DFT results

We ran HSE12 on AgTlGeF6 (P312, no. 149) and found that its calculated largest energy gap near the Fermi level is 5.747 eV and its calculated energy gap between occupied and unoccupied states is 5.747 eV.
We ran optPBE-vdW on Ge3Si (R3m) and found that its calculated largest energy gap near the Fermi level is 0.474 eV and its calculated energy gap between occupied and unoccupied states is 0.474 eV.
We ran r²SCAN0 on BaH2O7Cl2 (C2/c, no. 15) and found that its calculated largest energy gap near the Fermi level is 8.369 eV and its calculated energy gap between occupied and unoccupied states is 8.369 eV.
We ran r²SCAN on a neutral Te vacancy (site 6 of 8) in BeCd2Zn5Te8 (R3m) (48-atom cell) and found that its calculated largest energy gap near the Fermi level is 1.110 eV and its calculated energy gap between occupied and unoccupied states is 1.110 eV.
We ran HSE06 on a Ni substitutional on Li (Ni(Li)) in LiNbO3-type lithium tantalate (1 in 8) and found that its calculated largest energy gap near the Fermi level is 4.538 eV, its calculated energy gap between occupied and unoccupied states is 0.000 eV, its net spin magnetization integrated over the cell is 1.01 μB and its largest atomic spin magnetic moment is 1.619 μB. As measured, undoped LiTaO3 (R3c) has a band gap of 4.7 eV.
We ran HSE06 on a Bi substitutional on Sc (Bi(Sc)) in MgScInS4 (Imma, no. 74) (1 in 4) and found that its calculated largest energy gap near the Fermi level is 1.133 eV and its calculated energy gap between occupied and unoccupied states is 1.133 eV.
We ran r²SCAN on a neutral Si interstitial in SnSi9 (I-4) (30-atom cell) (remark: doubtful: the moment doesn't fit the electron count, so bands are partly filled on this k-mesh) and found that its calculated largest energy gap near the Fermi level is 0.666 eV and its calculated energy gap between occupied and unoccupied states is 0.000 eV.
We ran HSE06 on a Mo substitutional on Tc (Mo(Tc)) in LiCa2TcH6 (Fm-3m, no. 225) (1 in 4) (remark: doubtful) and found that its calculated largest energy gap near the Fermi level is 1.367 eV.
We ran PBE0 on a neutral Cl monovacancy (V(Cl)) (site 1 of 2) in Ag2PbSnCl6 (R3, no. 146) (30-atom cell) (remark: doubtful) and found that its calculated largest energy gap near the Fermi level is 1.636 eV.
We ran DD-RSH-CAM on ordered Cs0.5Na0.5C (Pbcm, no. 57) and found that its calculated largest energy gap near the Fermi level is 6.410 eV and its calculated energy gap between occupied and unoccupied states is 6.410 eV.
We ran PBEsol on neutral H at an interstitial site (H(i)) in CaPdSeO6 (P312, no. 149) (27-atom cell) (remark: doubtful) and found that its calculated largest energy gap near the Fermi level is 0.995 eV.
When a neutral Sc-on-Pb antisite (Sc(Pb)) in ScPb2BiO6 (P21/c, no. 14) (40-atom cell) is calculated with HSE06 (remark: doubtful), the calculated largest energy gap near the Fermi level is 1.483 eV.
When silver tricyanomethanide (AgC4N3) (Ima2, no. 46) is calculated with DD-RSH-CAM, the calculated largest energy gap near the Fermi level is 6.257 eV and the calculated energy gap between occupied and unoccupied states is 6.257 eV.
We ran TASK on a neutral H monovacancy (V(H)) (site 2 of 5) in InNH5OF4 (P-1, no. 2) (24-atom cell) and found that its calculated largest energy gap near the Fermi level is 4.567 eV and its calculated energy gap between occupied and unoccupied states is 2.624 eV.
We ran HSE06 on a Ga substitutional on Mg (Ga(Mg)) in BaMg2FeH8 (P-3m1, no. 164) (1 in 6) and found that its calculated largest energy gap near the Fermi level is 3.144 eV and its calculated energy gap between occupied and unoccupied states is 0.000 eV.
We ran r²SCAN+D3(BJ) on a two-dimensional structure of In2Ga4Te3S3 and found that its calculated largest energy gap near the Fermi level is 1.750 eV and its calculated energy gap between occupied and unoccupied states is 1.750 eV.
When Bi substituting for Sc in SrSc2O4 (Cmcm) (1 in 12) is calculated with HSE06, the calculated largest energy gap near the Fermi level is 3.392 eV and the calculated energy gap between occupied and unoccupied states is 3.392 eV.
When a Cu substitutional on Ti (Cu(Ti)) in rhombohedral BTO (R3m, no. 160) (1 in 9) is calculated with HSE06, the calculated largest energy gap near the Fermi level is 1.897 eV, the calculated energy gap between occupied and unoccupied states is 0.000 eV, the net spin magnetization integrated over the cell is 3 μB and the largest atomic spin magnetic moment is 0.992 μB. In the lab, BaTiO3 (P4mm) shows a band gap of 3.2 eV (undoped).
When a neutral Zn-on-Cd antisite (Zn(Cd)) (site 1 of 4) in Cd4HgZn3Se8 (P3m1, no. 156) (48-atom cell) is calculated with HSE12, the calculated largest energy gap near the Fermi level is 1.428 eV and the calculated energy gap between occupied and unoccupied states is 1.428 eV.
We ran HSE06 on a Sc substitutional on Cu (Sc(Cu)) in chalcopyrite copper gallium sulfide (1 in 10) (remark: doubtful: the moment doesn't fit the electron count, so bands are partly filled on this k-mesh) and found that its calculated largest energy gap near the Fermi level is 1.967 eV, its calculated energy gap between occupied and unoccupied states is 0.000 eV, its net spin magnetization integrated over the cell is 1.75 μB and its largest atomic spin magnetic moment is 0.686 μB. Experimentally, undoped CuGaS2 (chalcopyrite, I-42d) has a band gap of 2.4 eV.
When a Hf substitutional on La (Hf(La)) in La2SiBr2 (P-3m1, no. 164) (1 in 18) is calculated with HSE06+D3(BJ), the calculated largest energy gap near the Fermi level is 0.534 eV and the calculated energy gap between occupied and unoccupied states is 0.000 eV.
We ran HSE06 on YSc6N7 (Immm) and found that its calculated largest energy gap near the Fermi level is 0.913 eV and its calculated energy gap between occupied and unoccupied states is 0.913 eV.
We ran vdW-DF-cx on a neutral I monovacancy (V(I)) (site 2 of 3) in ordered K0.2Na0.8I (Immm, no. 71) (30-atom cell) and found that its calculated largest energy gap near the Fermi level is 2.790 eV and its calculated energy gap between occupied and unoccupied states is 0.201 eV.
We ran PBEsol on AgAlSSe (I212121, no. 24) and found that its calculated largest energy gap near the Fermi level is 1.472 eV and its calculated energy gap between occupied and unoccupied states is 1.472 eV.